How well do first-principles methods describe KSbS2 (C2/c)?

Lattice thermal conductivity at 300 K: calculated: PBEsol 1.25 W/(m K); PET-MAD-S 1.6 (machine-learned potential) 1.195 W/(m K); PET-MAD-S 1.6+D3(BJ) (machine-learned potential) 1.567 W/(m K); r2SCAN+rVV10 1.7 W/(m K); r2SCAN 1.335 W/(m K); Boltzmann equation in PET-MAD, on a structure that the potential relaxed and DFT didn't, by the Boltzmann equation in a learned potential 1.22 W/(m K) | lab: 1.58 W/(m K) (thermal conductivity, 300 K)
Band gap: calculated: PBE 1.61 eV; r2SCAN 1.82 eV; HSE06 2.21 eV; r2SCAN+rVV10 1.70 eV; HSE06@PBE 2.27 eV; PBE+D3(BJ) 1.60 eV; LAK 1.85 eV; SCAN 1.74 eV; BLYP 1.60 eV; PBEsol 1.36 eV; LDA 1.42 eV; an optimally tuned hybrid with spin-orbit coupling 2.58 eV; HSEsol 2.12 eV; MVS 2.14 eV | lab: 1.67 eV (polycrystal, 300 K, database entry flagged as not calculated)
Density: calculated: HSE06 3.07 g/cm³; r2SCAN 3.13 g/cm³; derived from the RPA on the volume (on r2SCAN's orbitals) 3.27 g/cm³; vdW-DF-cx 3.26 g/cm³; PBE 2.99 g/cm³; HSE06+D3 3.45 g/cm³; r2SCAN+rVV10 3.26 g/cm³; HSEsol 3.27 g/cm³; PBEsol 3.26 g/cm³ | lab: 3.26 g/cm³ (monoclinic, X-ray density); 3.19 g/cm³ (direct density measurement)